Calculated properties

When a (010)-oriented surface of Ga$_2$AlAs$_3$ (No. 44) (6.0 Å slab) is calculated with optB88-vdW, the electron affinity (EA) is 5.13 eV. When a (11$\bar{2}$0)-oriented surface of CuPt-ordered InGaAs$_2$ (No. 160) (8.4 Å slab) is calculated with PBEsol, the computed E$_g$^dir is 0.899 eV. In experiments on Ga0.5In0.5As (alloy, F-43m), the band gap is 0.72 eV (polycrystal, 300 K, direct, n = 5e16 to 2.5e18 cm-3, photoconductivity). We ran revPBE on a (11$\bar{2}$0)-oriented surface of NaKCl$_2$ (No. 166) (6.4 Å slab) and found that its computed bandgap energy is 4.11 eV. When a neutral indium-on-antimony antisite (In$_{Sb}$) in In$_2$AsSb (No. 115) (32-atom supercell) is calculated with WC, the computed energy separation between the highest filled and lowest empty states is 0.000 eV. When a neutral vacancy on the tellurium sublattice (V$_{Te}$) (site 4 of 5) in Mo$_4$S$_2$SeTe$_5$ (No. 6) (24-atom host supercell, chemical potentials taken from the elemental phases) is calculated with PET-OMat-S (machine-learned potential) (remark: doubtful: it includes the strain energy of another functional's geometry), the energy of formation is 2.16 eV. When Cu$_6$In$_3$ScGa$_2$O$_{12}$ (No. 162) is calculated with MACE-MPA-0 (machine-learned potential), the bulk elastic modulus is 130 GPa. We ran PBE on an antimony dopant on a silicon site (Sb$_{Si}$) (site 2 of 2) in V$_6$Ni$_{16}$Si$_7$ (No. 225) (substituted fraction x = 1/7) and found that its density of electronic states g(E) within roughly 0.4 eV on either side of the Fermi level is 0.927 states/eV per atom, its spin polarisation in the vicinity of the Fermi level is 18.00 %, its cell spin magnetic moment is 8.778 μB and its max. atomic spin moment m$_s$ is 1.062 μB. When a zirconium dopant on a hafnium site (Zr$_{Hf}$) in cubic Laves phase HfFe$_2$ (25% Zr-doped) is calculated with PBE, the lattice constant a is 6.989 angstrom, the average nearest-neighbor distance at the 16-coordinate dopant site is 2.935 angstrom and the per-atom volume change ΔV/V$_0$ is 0.458 %. When a (11$\bar{2}$0)-oriented surface of MgCdSe$_2$ (No. 156) (4.3 Å slab) is calculated with PBE, the mean nearest-neighbour (NN) spacing is 2.544 angstrom, the film thickness t from the outermost nuclear positions is 2.639 angstrom and the shortest interatomic distance is 2.521 angstrom. When TiSi (Cmmm) is calculated with PBEsol, the ΔE$_f$ is -0.61 eV atom⁻¹. In experiments on TiSi (Pnma), the formation enthalpy is -143 kJ/mol (mass spectrometry). When SnSi2Ge3 (Cmc21) is calculated with GFN1-xTB (tight binding), the bulk elastic modulus is 76 GPa. We ran r2SCAN+rVV10 on the (100) surface of TaWMo (I4mm) (9.5 Å film) and found that its density of electronic states g(E) within roughly 0.2 eV on either side of the Fermi level is 0.868 states/eV per atom. When a neutral aluminum-on-nickel antisite (Al$_{Ni}$) in TiNi$_2$Al$_3$ (No. 164) (24-atom host supercell, chemical potentials taken from the elemental phases) is calculated with RPBE (remark: doubtful: it includes the strain energy of another functional's geometry), the energy of formation is 0.64 eV. When an atomically thin sheet of WMoSTe$_3$ (No. 12) (1L) is calculated with LDA, the cleavage energy is 0.23 J m⁻². When a sheet of 2H-MoTe2 (P63/mmc) (1 layer) is calculated with r2SCAN, the harmonic mean of the directional hole effective masses is 0.655 m0. We ran MACE-MPA-0 (machine-learned potential) on CdHg$_2$ZnS$_4$ (No. 8) and found that its cell volume per atom is 25.0 Å³ per atom. When a selenium dopant on an iodine site (Se$_{I}$) in CdHgBr$_2$I$_2$ (No. 115) (substituted fraction x = 1/8) is calculated with PBE+D3(BJ), the cell spin magnetic moment is 1.001 μB and the max. atomic spin moment m$_s$ is 0.477 μB. We ran HSE06@PBE on Zn$_3$SSe$_2$ (No. 156) and found that its computed widest gap in the density of states around E$_F$ is 2.258 eV and its computed energy separation between the highest filled and lowest empty states is 2.258 eV. We ran r2SCAN on a neutral vacancy on the selenium sublattice (V$_{Se}$) (next to 3 Bi and 3 Sb) in a sheet of BiSbSe$_3$ (35-atom supercell) (remark: doubtful) and found that its E$_{vac}$ − E$_{VBM}$ is 5.56 eV. When scandium tantalate (No. 4) is calculated with PBE, the effective mass of electrons is 1.98 m0. We ran rev-vdW-DF2 on a sheet of Sb2S3 (R-3m) (1 layer) and found that its computed E$_g$^dir is 1.060 eV. Measurements on bulk Sb2S3 (Pnma) find a smallest direct gap of 1.72 eV (single crystal, optical absorption). We ran LDA on a neutral silicon-on-tin antisite (Si$_{Sn}$) in SnSiO$_4$ (No. 65) (24-atom host supercell, chemical potentials taken from the elemental phases) (remark: doubtful: it includes the strain energy of another functional's geometry) and found that its energy of formation is -2.28 eV. We ran PBE on CsRbSnBr$_3$I$_3$ (No. 5) (remark: doubtful: it includes the strain energy of another functional's geometry) and found that its ΔE$_f$ is -1.15 eV atom⁻¹. We ran B3LYP on sulvanite Cu3NbSe4 (P-43m) and found that its computed widest gap in the density of states around E$_F$ is 2.626 eV and its computed energy separation between the highest filled and lowest empty states is 2.626 eV. As measured, it has a band gap of 2.13 eV (optical).